{"formula": "KNaPt4Se3S3", "sg": "Cm", "case": "-0.8% biaxial strain in the (001) plane", "xc": "GGA-PBE", "longest Na–neighbour distance in the first coordination sphere [Å]": 3.143, "(001) out-of-plane strain [%]": 0.834}
{"formula": "LuAlO3 (lutetium orthoaluminate)", "sg": "No. 160", "xc": "HSE", "theoretical E_g [eV]": 5.33}
{"formula": "MgCuO2", "sg": "P4mm", "xc": "rev-vdW-DF2", "volume per atom [A^3/atom]": 13.3}
{"formula": "TiTaNbC3", "sg": "P-3m1", "xc": "GGA-PBEsol", "DOS within ~0.4 eV of E_F [states/eV per atom]": 0.315}
{"formula": "2H-cadmium diiodide", "xc": "HSE", "theoretical smallest direct gap [eV]": 3.297, "measured": "CdI2 (P63mc): smallest direct gap 3.8 eV (at an unstated temperature, by optical reflectivity, on a single crystal)"}
{"formula": "C15 Laves phase BaPd2", "xc": "GGA-PBEsol", "volume per atom [A^3/atom]": 20.9}
{"formula": "Zr3Ti2O10 (zirconium titanium oxide)", "sg": "No. 12", "xc": "GGA-PBEsol", "remark": "doubtful", "average electron effective mass [m₀]": 2.39}
{"formula": "CuSn3O4 (copper tin oxide)", "sg": "No. 99", "case": "ε_biax = +2% in the (001) plane", "xc": "r²SCAN+rVV10", "volume per atom [A^3/atom]": 16.6}